First-principles data

When KCuHfTeSe2 in Cmcm is calculated with HSE06 hybrid DFT, the computed least direct gap is 0.56 eV and the computed band gap with spin-orbit coupling is 0.44 eV. When hexagonal Ru<sub>50</sub>Re<sub>9</sub>Ca in P-62m is calculated with r2SCAN meta-GGA, the volume is 13.8 Å³ per atom. We ran r2SCAN+rVV10 on NaMo8Sb in P4/nmm and found that its volume is 17.5 Å³ per atom. We ran r2SCAN meta-GGA on YBiAl2O6 in Pmc21 and found that its formation energy is -2.94 eV per atom. When monoclinic Hf<sub>2</sub>PtSr<sub>3</sub>O<sub>9</sub> in P2<sub>1</sub>/c is calculated with HSE06 hybrid DFT, the computed band gap is 3.73 eV. When Ni8Ti7TaO24 in R3 is calculated with r2SCAN meta-GGA, the formation energy is -2.44 eV per atom. When a (112)-oriented surface of tetragonal NiB in P4<sub>2</sub>/nmc is calculated with the study of adsorption in HSE06+D4 (starting from r2SCAN's structures), the adsorption energy of H by HSE06+D4 is -0.58 eV, the adsorption energy of CO by HSE06+D4 is -1.41 eV and the adsorption energy of H less that of CO by HSE06+D4 is 0.84 eV. When Nb3Sb2Te5 in I-43m is calculated with r2SCAN+rVV10, the shear modulus is 73 GPa and the Young's modulus is 176 GPa. We ran r2SCAN+rVV10 on triclinic ReTe<sub>2</sub> in P-1 and found that its formation energy is -0.11 eV per atom. When a H<sub>i</sub> center in orthorhombic TlNiY in Pmma is calculated with r2SCAN meta-GGA, the change of the cell's net moment with one H atom added is 0.00 μB. We ran r2SCAN+U on TiV19O20 in P-1 and found that its formation energy is -2.13 eV per atom. We ran r2SCAN meta-GGA on Sr4CoNi3B4N4 in P-42m and found that its shear modulus is 66 GPa and its Young's modulus is 167 GPa. We ran r2SCAN+U+rVV10 on a (100)-oriented surface of monoclinic Sr<sub>3</sub>CuO<sub>6</sub> in P2<sub>1</sub>/c and found that its surface energy is 0.62 J/m². When monoclinic HfNTe in C2/c is calculated with HSEsol, the volume is 20.8 Å³ per atom. When hexagonal Ni<sub>2</sub>Th in P6/mmm is calculated with r2SCAN meta-GGA, the volume is 18.1 Å³ per atom. In experiments on it, the volume is 17.50 Å³/atom (diffraction). We ran r2SCAN+rVV10 on cubic Pa<sub>2</sub>Sr<sub>2</sub>O<sub>7</sub> in Fd-3m and found that its shear modulus is 58 GPa and its Young's modulus is 148 GPa.